Calculated properties

At the GGA-PBEsol level, alpha-tungsten diphosphide shows a theoretical bandgap energy of 0.00 eV. As measured, WP2 (Cmc21) has a band gap of 0 eV (a metal, no gap).
According to GGA-PBEsol, Sr3Ca4Zn (110) in P4/mmm, tetragonal (thickness t = 5.5 Å) has a work function φ of 2.64 eV.
At the BEEF-vdW level, La3Au2Si4 (010) in C2/m, monoclinic (thickness t = 6.4 Å) shows a DOS within ~0.2 eV of EF of 0.641 states/eV per atom.
According to GGA-PBEsol, Ti6Ni2N (100) in C2/m, monoclinic (thickness t = 20.1 Å) has a γ_surf of 2.60 J/m².
According to r²SCAN, the (101) surface of La9Ga4 in I4/m (9.3 Å film) has a work function φ of 2.46 eV.
At the MACE-MPA-0 (machine-learned potential) level, Si substituting for As in AlB2PAs2 in Imm2 (1 in 18) shows a ΔE_sub of 0.46 eV.
According to r²SCAN+rVV10, K2PtSb2 (100) in Cmcm, orthorhombic (thickness t = 6.9 Å) has an EA of 1.80 eV.
At the r²SCAN+SOC level, the (10-10) surface of Mg5In in R32 (9.5 Å film) shows a DOS within ~0.2 eV of EF of 0.433 states/eV per atom.
According to SevenNet-l3i5 (machine-learned potential), SrHf14Si9 in C2/m, monoclinic (pair arrangement: intermediate) has a pair interaction energy E_int (negative values indicate attraction) of -0.200 eV.
According to AM05, Ge substituting for Ga in chalcopyrite CuGaS2 in I-42d (1 in 8) (remark: doubtful) has a total spin magnetic moment of the cell of 0.076 Bohr magnetons and a max. atomic spin moment ms of 0.013 Bohr magnetons.
At the MACE-MPA-0 (machine-learned potential) level, a Pd_Cu center in Zr2CuP in Amm2, orthorhombic (site fraction 1/7) shows a ΔE_sub of -0.49 eV.
According to GGA-PBEsol, dicobalt germanide (001) in P4/nmm, tetragonal (thickness t = 17.5 Å) has a theoretical bandgap energy of 0.00 eV. As measured, bulk Co2Ge (hexagonal, P63/mmc) has a band gap of 0 eV (metallic, no gap).